cubic K2TeCl6 | r²SCAN | calculated direct band gap 2.938 eV
Cu3TaAs2I2 (Cmm2, orthorhombic), +1.5% isotropic strain within the (010) plane | HSE06 | calculated direct band gap 1.595 eV
Sn4S2SeTe (Pm), -0.5% biaxial strain in the (001) plane | rev-vdW-DF2 | calculated direct band gap 0.712 eV
wurtzite AlP (P63mc, hexagonal), 2 GPa | GW (G₀W₀@PBE) | calculated direct band gap 3.373 eV [expt.: AlP (cubic, F-43m) at ambient pressure: smallest direct gap 3.6 eV (4.2 K, at Γ point)]
Ca2InTaO6 (I4/m, tetragonal), constrained to the Sr2InTaO6 lattice | r²SCAN | calculated direct band gap 4.310 eV
CaCl2, two-dimensional (2D) nanosheet, uniaxial ΔL/L_0 = -3% along the in-plane direction orthogonal to a shortest lattice vector | HSE06@PBE | calculated direct band gap 7.732 eV
ZrSiC2 (P63mc) | PBE0 | calculated direct band gap 2.254 eV
ZrSe2 (Pca21, orthorhombic) | PBE | calculated direct band gap 0.782 eV [expt.: ZrSe2 (P-3m1): smallest direct gap 1.61 eV]
ZrSnS2Se2, two-dimensional (2D) nanosheet, in-plane strain: -3%, biaxial | HSE06 | calculated direct band gap 1.244 eV
GeSb2Te4, two-dimensional (2D) nanosheet | PBE0@PBE | calculated direct band gap 1.568 eV
CsKPtF6 (F-43m, cubic), +1% [111] uniaxial strain | B3LYP | calculated direct band gap 5.113 eV
HfSe2 (P21/c, monoclinic), +2% isotropic strain within the (100) plane | HSE06@PBE | calculated direct band gap 1.687 eV [expt.: unstrained HfSe2 (1T, P-3m1): smallest direct gap 2.02 eV (reflectivity)]